{"formula": "Nb1 O8 Si2 Y1", "sg": "No. 119", "xc": "r2SCAN", "Debye temperature from elastic constants [K]": 695.1}
{"formula": "ordered In₀.₂Ga₀.₄Al₀.₄Sb", "sg": "No. 119", "xc": "PBEsol", "Debye temperature from elastic constants [K]": 248.8}
{"formula": "ordered Ga₀.₇₅Al₀.₂₅P₀.₂₅Sb₀.₇₅", "sg": "No. 8", "xc": "PBEsol", "Debye temperature from elastic constants [K]": 287.2}
{"formula": "Al1 Mg1 Ni2", "sg": "No. 123", "xc": "r2SCAN", "Debye temperature from elastic constants [K]": 473.1}
{"formula": "Ag1 Mg4 Pt3 Sb4", "sg": "No. 215", "xc": "PBEsol", "Debye temperature from elastic constants [K]": 250.5}
{"formula": "Ti₃Al (trititanium aluminide)", "sg": "No. 139", "xc": "PET-OMAD-S (machine-learned potential)", "Debye temperature from elastic constants [K]": 462.1, "experiment": "Ti3Al (P63/mmc): Debye temperature = 495 K (polycrystal, calorimetric, specific heat)"}
{"formula": "ordered Mg₀.₄Hg₀.₂Zn₀.₄Se", "sg": "No. 119", "xc": "PBEsol", "Debye temperature from elastic constants [K]": 219.3}
{"formula": "Al6 As5 Ga1 Sb2", "sg": "No. 160", "xc": "PBEsol", "Debye temperature from elastic constants [K]": 336.0}
{"formula": "Fe3 Pt4 Ru1", "sg": "No. 139", "xc": "MACE-MPA-0 (machine-learned potential)", "remark": "not the ground state", "Debye temperature from elastic constants [K]": 368.8}
{"formula": "EuGe2-type calcium disilicide", "sg": "No. 164", "xc": "PBEsol", "Debye temperature from elastic constants [K]": 447.4}
{"formula": "ZnInGaTe4", "sg": "I-4", "xc": "PBEsol", "Debye temperature from elastic constants [K]": 190.2}
{"formula": "Nb2AlSiGe", "sg": "Imm2", "xc": "PBEsol", "Debye temperature from elastic constants [K]": 474.2}